Simulation summary

* RuTiBa2O6 (No. 225): SevenNet-0 (machine-learned potential) cell volume per atom 13.2 Å³ per atom
* PdNiAgIn2 (P3m1), -0.75% biaxial strain in the (0001) plane: PBEsol cell volume per atom 17.6 Å³ per atom
* ordered Sc0.8Al0.2N (No. 166): PET-OMat-S (machine-learned potential) cell volume per atom 10.9 Å³ per atom
* rock-salt BaTe (Fm-3m): PBE cell volume per atom 44.1 Å³ per atom; vs measured: volume = 42.62 Å³/atom (diffraction)
* PdPt2Ti (No. 99): PBE cell volume per atom 15.5 Å³ per atom
* NbSrO2Te (No. 123): LDA cell volume per atom 18.8 Å³ per atom
* ordered CoGa0.6Al0.4 (No. 166): MACE-MPA-0 (machine-learned potential) cell volume per atom 11.8 Å³ per atom
* ordered InGa0.5Al0.5O3 (No. 146), under biaxial strain of +1% in the (0001) plane: PBEsol cell volume per atom 10.9 Å³ per atom
* B1 scandium(III) nitride, under biaxial strain of +4.5% in the (001) plane: PBEsol cell volume per atom 12.0 Å³ per atom; vs measured: unstrained ScN (Fm-3m): volume = 11.46 Å³/atom (diffraction)
* ordered Hf0.75Ti0.25O2 (No. 10), under biaxial strain of +0.5% in the (100) plane: SCAN cell volume per atom 11.8 Å³ per atom
* InBN2 (No. 115): LDA cell volume per atom 9.6 Å³ per atom
* SrCeO3 (P3m1): PBE cell volume per atom 15.7 Å³ per atom
* anatase titanium(IV) oxide: PBEsol+U cell volume per atom 11.5 Å³ per atom; vs measured: volume = 11.36 Å³/atom (diffraction)
* Ni2FeCr (No. 47), under biaxial strain of +1.6% in the (001) plane: SevenNet-l3i5 (machine-learned potential) cell volume per atom 11.2 Å³ per atom
* zirconium(IV) molybdate (No. 164), under biaxial strain of +0.75% in the (0001) plane: PET-OMat-S+D3(BJ) (machine-learned potential) cell volume per atom 16.4 Å³ per atom; vs measured: unstrained ZrMo2O8 (C2/c): volume = 13.00 Å³/atom (diffraction)
* PbSiP2 (No. 160): LDA cell volume per atom 25.3 Å³ per atom